Zn5S2Se2Te(100) slab in I-4m2, #119, thickness t = 8.1 Å by hybrid DFT (HSE06) => calculated band gap 2.45 eV
Mo4Se4TeS3, sheet by DFT-PBE (remark: doubtful: the gap is so narrow that the bands may be crossed or inverted) => calculated band gap 0.06 eV
Sc2O3 in P-3m1, (0001) surface, 16.6 Å film by hybrid DFT (HSE06) => calculated band gap 5.47 eV; vs measured: bulk Sc2O3 (Ia-3): band gap 5.7 eV
ZrO2 in P42/nmc by HSE06@PBE => calculated band gap 6.09 eV; vs measured: band gap 5.8 eV (tetragonal)
thallium lead bromide TlPbBr3 in Pnma, #62 by PBE0@PBE => calculated band gap 4.24 eV
Bi2Sb2S3Te3 in Cm by revPBE+D3 => calculated band gap 0.42 eV
indium aluminum gallium arsenide In4AlGaAs6 in Cm, #8 by B3LYP => calculated band gap 1.21 eV
tungstenite (WS2) in P6_3/mmc, #194, sheet, 4L by r2SCAN+rVV10 => calculated band gap 1.26 eV; vs measured: WS2 (2H monolayer, P63/mmc): optical gap 2.02 eV (monolayer, film, 80 K, photoluminescence)
α-CsCl in Pm-3m, (110) surface, 17.2 Å film by DFT (r2SCAN) => calculated band gap 5.29 eV; vs measured: bulk CsCl (Pm-3m): band gap 8.3 eV
Sn3Ge3SeS2Te3 in Cm, #8 by DFT-PBEsol => calculated band gap 0.19 eV
Sn4GeSeTe4(11-20) slab in R3m, #160, thickness t = 6.5 Å by DFT-PBEsol => calculated band gap 0.31 eV
SrAlGeH(11-20) slab in P3m1, #156, thickness t = 8.5 Å by HSE06@PBE => calculated band gap 0.99 eV
indium aluminum oxide InAlO3 in R32, #155 by HSE06@PBE => calculated band gap 4.19 eV
hafnium oxide HfO2 in Pca2_1, #29, (100) surface, thickness t = 5.2 Å by HSE06@PBE => calculated band gap 5.84 eV; vs measured: bulk HfO2 (monoclinic, P21/c): band gap 5.7 eV
indium aluminum antimonide In2AlSb3 in P3m1, #156 by PBE0@PBE => calculated band gap 1.60 eV
SbI3Cl8 in P-1, #2 by PBE0 => calculated band gap 2.73 eV
bcc K(111) slab, thickness t = 12.1 Å by DFT (r2SCAN) => calculated band gap 0.00 eV; vs measured: bulk K (Im-3m): band gap 0 eV (a metal, no gap)
ordered Si0.5Ge0.5(11-20) slab in P3m1, #156, 7.8-Å-thick slab passivated with hydrogen by DFT-PBEsol => calculated band gap 1.12 eV; vs measured: Si0.5Ge0.5 (alloy, amorphous): optical gap 1.45 eV (film, hydrogenated a-Si,Ge:H, about 50 at.% Ge, glow discharge, Tauc plot)
tin platinum sulfide SnPtS4 in P2/m, #10, sheet, 2L by HSE06@PBE => calculated band gap 2.07 eV
indium aluminum phosphide In2AlP3 in P3m1, #156, (11-20) surface, thickness t = 6.2 Å by hybrid DFT (HSE06) => calculated band gap 1.37 eV
ordered GaTe0.5Se0.5 in P3m1, #156 by PBE+D3 => calculated band gap 0.29 eV; vs measured: GaTe0.5Se0.5 (alloy, monoclinic, C2/m): band gap 1.8 eV (nanostructure, photoluminescence)
wurtzite InP(11-20) slab, thickness t = 10.4 Å by PBEsol+D3 => calculated band gap 1.23 eV; vs measured: InP (P63mc): band gap 1.42 eV (nanostructure, 300 K, photoluminescence)
ordered Sn0.5Si0.5 in P6_3mc, #186 by GW (G0W0 from PBE) => calculated band gap 0.52 eV
orthorhombic MgSiN2(010) slab in Pna2_1, #33, thickness t = 16.2 Å by HSE06@PBE (remark: doubtful: the k-points may have missed a band edge, or a crossing of bands) => calculated band gap 4.36 eV; vs measured: bulk MgSiN2 (Pna21): band gap 5.6 eV (X-ray emission and absorption)